## CuAl (R3̄m)
PBEsol results
elastic constant C13: 70.34 GPa
elastic constant C33: 271.7 GPa
elastic constant C44: 51.71 GPa
Poisson's ratio (Hill average): 0.331
longitudinal speed of sound in a polycrystal: 5.655 km/s
transverse speed of sound in a polycrystal: 2.842 km/s

## AlScN₂ (P4/mmm)
PBEsol on HSE06 bands with spin–orbit coupling results
hole mobility at 300 K (mean over directions): 295.4 cm²/(V s)
hole mobility at 300 K (in the basal plane): 387.0 cm²/(V s)
hole mobility at 300 K (along the stress): 387.0 cm²/(V s)
hole mobility at 300 K (across the stress, on average): 249.6 cm²/(V s)

## γ-AlTi (P4/mmm)
PBEsol results
lattice constant a: 2.795 Å
lattice constant c: 4.040 Å
density: 3.938 g/cm³
mean distance to the nearest neighbour: 2.795 Å
lab value: AlTi (tetragonal P4/mmm): a = 2.831, c = 4.067 Å (phase in multiphase Ta-doped Ti-Al alloy, XRD Rietveld refinement); AlTi (γ, P4/mmm): density 3.83 g/cm³

## w-BN (P6₃mc)
rVV10 results
energy relative to the zinc blende structure: 19.66 meV/atom

## zircon-type LuPO₄ (I4₁/amd), at 12 GPa
PBEsol results
lattice constant a: 6.623 Å
lattice constant c: 5.870 Å
density: 6.963 g/cm³
mean distance to the nearest neighbour: 1.639 Å
shortest distance from O to its first shell of neighbours: 1.532 Å
longest distance from O to its first shell of neighbours: 1.532 Å
lab value: LuPO4 (I41/amd) at ambient pressure: a = 6.79, c = 5.956 Å (298 K, diffraction), density 6.5 g/cm³ (single crystal, Ce-activated)

## LiF (Fm3̄m)
PBEsol results
remark: without LO-TO splitting
highest zone-center phonon frequency: 315 cm-1
lab value: highest zone-centre phonon 305.2 cm⁻¹

## AlB2-type ZrB₂
r2SCAN results
volume: 10 Å³/atom
lab value: volume 10.18 Å³/atom (diffraction)

## NbWC (R3m), on the lattice of WMoC
PW91 results
density of states within about 0.2 eV of the Fermi level: 0.575 states/eV per atom
mean Fermi velocity: 5.480 10⁵ m/s

## Ru₃NbTa₂ (P4/mmm)
PBEsol results
lowest optical phonon at the zone centre (negative if imaginary): 68.67 cm⁻¹

## B2 TiRu (Pm3̄m)
PBEsol results
electron-phonon coupling constant λ: 0.140
electrons' mean free path at 300 K: 34.07 nm

## AlWC2 (P-6m2)
PBE results
formation energy: 0.2 eV/atom

## cubic SrF₂ (Fm3̄m)
PBEsol results
hole mass (harmonic mean over directions): 2.115 m_e
shear modulus (Hill average): 34.49 GPa
Young's modulus (Hill average): 89.58 GPa
elastic constant C11: 126.1 GPa
elastic constant C12: 48.23 GPa
lab value: shear modulus 34.6 GPa (fluorite, single crystal), Young's modulus 89.8 GPa (260 K, Hill average of single-crystal elastic constants), C11 124 GPa (single crystal), C12 44.6 GPa (single crystal, 298 K, adiabatic)

## Sc3InN4 (I4/mmm)
PET-OMAD-S (machine-learned potential) results
elastic constant C44: 144.7 GPa
Poisson's ratio (Hill average): 0.222
longitudinal speed of sound in a polycrystal: 8.221 km/s
transverse speed of sound in a polycrystal: 4.912 km/s
elastic Debye temperature: 716.9 K

## Al₂PAs (P4̄m2)
GW (G0W0 from PBE) results
calculated band gap: 2.1 eV

## Al₂InP₂N (P3m1)
PET-OMAD-S (machine-learned potential) results
remark: without LO-TO splitting
highest zone-center phonon frequency: 675 cm-1

## GaB₂P₃ (I4̄m2)
PET-MAD-S 1.6 (machine-learned potential) results
elastic constant C44: 127.6 GPa
Poisson's ratio (Hill average): 0.192
Vickers hardness (empirical estimate): 15.80 GPa
longitudinal speed of sound in a polycrystal: 8.740 km/s
transverse speed of sound in a polycrystal: 5.396 km/s
elastic Debye temperature: 732.0 K

## D022 TaAl3 (I4/mmm), -2.4% biaxial strain in the (110) plane
PET-OMAD-S (machine-learned potential) results
lowest optical phonon at the zone centre (negative if imaginary): 178.2 cm⁻¹

## AlGaPSb (Pmm2), -2.4% uniaxial strain along [010]
PBEsol results
shear modulus (Hill average): 37.29 GPa
Young's modulus (Hill average): 94.96 GPa
energy relative to the unstrained cell: 4.838 meV/atom
uniaxial stress, positive in tension: -2.642 GPa
Poisson's ratio (Hill average): 0.273
longitudinal speed of sound in a polycrystal: 5.261 km/s

## GeSi₃ (P3m1), -1.5% uniaxial strain along [0001], other dimensions held
PBE results
mean electron effective mass: 0.28 m_e

## CuScS₂ (P3m1), +1.6% uniaxial strain along [0001], other dimensions held
GLLB-SC results
hole mass (harmonic mean over directions): 0.546 m_e

## ThCr2Si2-type Cu₂BaS₂
PBEsol results
remark: without LO-TO splitting
highest zone-center phonon frequency: 301 cm-1

## β-Sn (I41/amd)
r2SCAN results
resistivity times mean free path, ρλ (in the basal plane): 8.242 10⁻¹⁶ Ω m²
resistivity times mean free path, ρλ (along c): 9.375 10⁻¹⁶ Ω m²

## zincblende GaP, -0.75% biaxial strain in the (001) plane
PBE+D3(BJ) results
mean electron effective mass: 0.32 m_e
lab value: GaP (F-43m): electron mass 0.25 m_e (n-type, cyclotron mass, B along [100], pulsed-field cyclotron resonance)

## chalcopyrite ZnSiAs₂, on the lattice of ZnGeAs2
PBEsol results
mean distance to the nearest neighbour: 2.425 Å
mean distance from the Si site to its 4 nearest neighbours: 2.406 Å

## AuTi (P4/nmm), on the lattice of TiCu
r2SCAN results
phonon-limited resistivity at 300 K: 9 μΩ cm

## rocksalt PbSe (Fm3̄m), +0.75% biaxial strain in the (001) plane
PBEsol results
remark: doubtful
lattice thermal conductivity along the c axis at 300 K: 1.663 W/(m K)
lab value: unstrained PbSe (Fm-3m): thermal conductivity 0.017 W/(cm K), or 1.7 W/(m K) (298 K, lattice part)

## FeNbSb (F4̄3m)
TPSS results
formation energy: -0.3 eV/atom

## antifluorite Li2S (Fm-3m)
PBEsol results
lowest optical phonon at the zone centre (negative if imaginary): 338.0 cm⁻¹
mean lattice thermal conductivity at 300 K: 13.38 W/(m K)
mean lattice thermal conductivity at 300 K with a single isotope of each element: 13.95 W/(m K)

## NbTa (Pm3̄m), on the lattice of TaMo
r2SCAN results
electron-phonon coupling constant λ: 1.100
electrons' mean free path at 300 K: 3.534 nm
lab value: unstrained NbTa (alloy, Im-3m): electron–phonon coupling constant 0.78 (by McMillan's formula, from measured Tc and Debye temperature)

## wurtzite GaN (P6₃mc), at 9 GPa
AM05 results
calculated smallest direct gap: 2.305 eV
lab value: GaN (wurtzite, P63mc) at ambient pressure: band gap 3.39 eV (298 K)

## delta-TiN
r2SCAN results
electron-phonon coupling constant λ: 0.761
electrons' mean free path at 300 K: 3.698 nm

## TaZr₂C₂N (P3̄m1)
LDA results
formation energy: -1.3 eV/atom